## Mo4 O15 Y2 [P2_1/c]
vdW-DF2 results
formation energy: -2.8 eV per atom

## full-Heusler Ru2MnSi
AM05 results
formation energy: -0.5 eV per atom

## rock-salt YbS
OFR2 results
formation energy: -2.3 eV per atom
expt.: formation enthalpy = -97.9 kcal/mol (298 K)

## S3 Ta1 Tl1 [Pnma]
PBE+D3 results
formation energy: -0.8 eV per atom

## cubic AlP
PBE0 results
formation energy: -0.8 eV per atom
expt.: formation enthalpy = -166.6 kJ/mol (sphalerite)

## Ga2 Mg1 S4 [C2/c]
r²SCAN results
formation energy: -1.1 eV per atom

## cubic Laves phase YIr2
BEEF-vdW results
formation energy: -0.8 eV per atom
expt.: formation enthalpy = -178 kJ/mol (give or take 0.029, by direct-synthesis calorimetry)

## Eu3 S4 [I-43d]
rev-vdW-DF2 results
formation energy: -2.1 eV per atom